Calculated properties

At the DFT-r2SCAN level, KCu(CN)<sub>2</sub> in R-3m shows a volume of 18.5 Å3/atom. At the r²SCAN+rVV10 level, TiSnF<sub>8</sub> in Amm2 shows an enthalpy of formation of -3.13 eV atom⁻¹. At the DFT-HSE06 level, Li<sub>2</sub>SiH<sub>6</sub> in P-31m shows a theoretical bandgap energy of 3.70 eV. According to r²SCAN+rVV10, BN in P63/mmc has a volume of 9.5 Å3/atom. In experiments on it, the volume is 9.04 Å³/atom (diffraction). At the DFT-PBE level, Pr<sub>3</sub>Mg<sub>3</sub>Cu<sub>2</sub>Ag in P-62m (remark: 4f moments left out) shows a magnetic moment of 0.00 μB per atom. At the r²SCAN+rVV10 level, TlBiO<sub>2</sub> in P4/nmm shows a volume of 19.6 Å3/atom. At the DFT-r2SCAN level, HfPtCu in P4/nmm shows a volume of 16.6 Å3/atom. At the r²SCAN+U level, Ba<sub>2</sub>CoSbO<sub>6</sub> in P4/mbm shows a volume of 13.5 Å3/atom. At the DFT-HSE06 level, Cs<sub>5</sub>BiSnTe<sub>3</sub> in P1 shows a magnetic moment of 0.00 μB per atom. According to DFT-r2SCAN, Ag<sub>2</sub>Co<sub>2</sub>SnS<sub>5</sub> in C2 has a max. atomic moment of 2.21 Bohr magnetons, a saturation magnetization of 0.00 T and a lowest energy among non-FM spin configurations, referenced to FM of -91 meV per magnetic atom. At the DFT-PBE level, Sr2MnSbO6 in I4/m shows a magnetic moment of 0.00 μB per atom. At the r²SCAN+rVV10 level, Sr2(HSO4)2(SO4) in P-1 shows a theoretical density of 3.37 g/cc, an E<sub>hull</sub> (compound itself excluded from the hull) of 39 meV atom⁻¹ and a cohesive energy per atom of 4.72 eV atom⁻¹. According to DFT-r2SCAN, Zr<sub>6</sub>SiSb<sub>2</sub> in P-62m has a theoretical density of 6.95 g/cc, a cohesive energy per atom of 5.69 eV atom⁻¹ and a Fermi-level density of states of 0.309 per eV per atom. According to DFT-PBE, ScNiSi<sub>3</sub> in Cmmm has a bulk modulus B of 126 GPa. According to r²SCAN+U, orthoferrite samarium ferrite has a maximal altermagnetic spin-splitting energy of 0.09 eV, an average altermagnetic spin splitting of 0.012 eV and an energy gain of the most stable altermagnetic configuration over the lowest non-altermagnetic one of 30.9 meV per magnetic atom. At the r²SCAN+U level, Li2NiMn2TiO8 in C2/m shows a theoretical E<sub>g</sub> after Li filling of 1.28 eV. At the DFT-r2SCAN level, Zr<sub>5</sub>CuSb<sub>3</sub> in P6<sub>3</sub>/mcm shows a negative of the reaction energy for F<sub>2</sub> uptake of 9.59 eV per molecule and a F<sub>2</sub> uptake by weight in the first reaction step of 17.2 %. According to r²SCAN+U+rVV10, Hg<sub>2</sub>Ni<sub>2</sub>OF<sub>6</sub> in Fd-3m has a volume of 12.5 Å3/atom. Experimentally, it has a volume of 12.51 Å³/atom (diffraction). According to r²SCAN+rVV10, Rb<sub>4</sub>BiBr<sub>3</sub> in P3<sub>1</sub>21 has a theoretical E<sub>g</sub>^dir of 0.82 eV. According to DFT-HSE06, NaSnAs in R3m has a theoretical bandgap energy of 0.63 eV. Experiment gives NaSnAs (P63mc) a band gap of 0.65 eV (powder, diffuse reflectance). According to DFT-r2SCAN, Rb3Au2Cl in P-3m1 has an enthalpy of formation of -0.92 eV atom⁻¹. At the DFT-r2SCAN level, sodium tetrafluoroferrate(III) in P-3 shows a magnetic moment of 0.00 μB per atom. According to r²SCAN+rVV10, Zr<sub>2</sub>SBr<sub>2</sub> in R-3m has an enthalpy of formation of -1.58 eV atom⁻¹. At the DFT-r2SCAN level, RbFe(CO<sub>3</sub>)<sub>2</sub> in P-42<sub>1</sub>m shows a volume of 15.1 Å3/atom.